Calculated properties

crystal, symmetry, functional, remark, ΘD [K], experimental value
CaWO4, I41/a, hybrid DFT (HSE06), -, 342, "Debye temperature = 349.5 K (tetragonal, 293 K, from elastic constants, Hill average of measured adiabatic single-crystal elastic constants)"
tetragonal thallium gallium ditelluride (TlGaTe₂), I4/mcm, r2SCAN0, -, 154, Debye temperature = 155 K (TlSe type)
L12 ZrRh₃, -, B3LYP, -, 436, Debye temperature = 436 K (calorimetric)
spinel FeCr2S4, Fd-3m, HSEsol, -, 415, "Debye temperature = 250 K (cubic spinel, Moessbauer Debye temperature, Moessbauer spectroscopy)"
haydeeite (Cu₃Mg(OH)₆Cl₂), -, HSEsol, -, 445, -
HgCr2Se4, Fd-3m, HSEsol, -, 254, "Debye temperature = 540 K (spinel, high temperature range)"
altaite (lead monotelluride), -, HSEsol, -, 191, "Debye temperature = 130 K (calorimetric, average over 20-260 K)"
tetragonal RuIn₃, P4₂/mnm, PBE0, -, 312, "Debye temperature = 258 K (single crystal, calorimetric, specific heat)"
orthorhombic dicalcium cuprate (Ca₂CuO₃), Immm, hybrid DFT (HSE06), -, 574, "Debye temperature = 513 K (polycrystal, calorimetric, heat capacity fit)"
spinel MnCr2S4, Fd-3m, r2SCANh, -, 404, -
AlB2-type chromium diboride, -, r2SCANh, -, 1018, "Debye temperature = 690 K (calorimetric, low temperature, acoustic modes only convention, low-temperature heat capacity)"
Mo3Sb7, Im-3m, r2SCANh, -, 294, "Debye temperature = 283 K (polycrystal, calorimetric, relaxation calorimetry)"
Heusler LiPd₂Ge, -, hybrid DFT (HSE06), -, 294, "Debye temperature = 244 K (from the heat capacity's T³ term, on a polycrystal)"
orthorhombic Ba₂BiFeS₅, Pnma, PBE0, -, 219, -
cubic Ba₆Ge₂₅, P4₁32, hybrid DFT (HSE06), perhaps far from converged in the k-mesh, 247, "Debye temperature = 240 K (type-IX clathrate, heat capacity)"
delta-tungsten monocarbide, -, HSE06+D3, -, 697, "Debye temperature = 621 K (calorimetric, per gram-atom basis, average or preferred value, low-temperature heat capacity)"
hcp hafnium metal, -, r2SCANh, -, 270, "Debye temperature = 248 K (calorimetric, from low-temperature specific heat, high-purity sample)"
orthorhombic dicobalt silicate (Co₂SiO₄), Pnma, hybrid DFT (HSE06), -, 560, "Debye temperature = 551 K (300 K, from elastic constants)"
NaBrO3, P213, PBE0, -, 303, Debye temperature = 247 K
tetragonal PtHg₂, P4/mmm, HSE06+D3, -, 189, "Debye temperature = 167 K (tetragonal, from recoil-free fraction, two-phase HgPt + Hg2Pt sample, 199Hg Mössbauer spectroscopy)"
antifluorite dimagnesium silicide, -, r2SCAN0, -, 610, Debye temperature = 398 K
C15 ZrZn₂, Fd3̄m, HSEsol, -, 416, "Debye temperature = 340 K (single crystal, calorimetric, T^3 term of the specific heat below 7 K)"
zinc monoxide (ZnO), -, HSEsol, -, 419, "Debye temperature = 416 K (wurtzite, calorimetric, low-temperature limit)"
rhombohedral tetraboron carbide, R3̄m, HSEsol, -, 1463, Debye temperature = 1300 K (rhombohedral)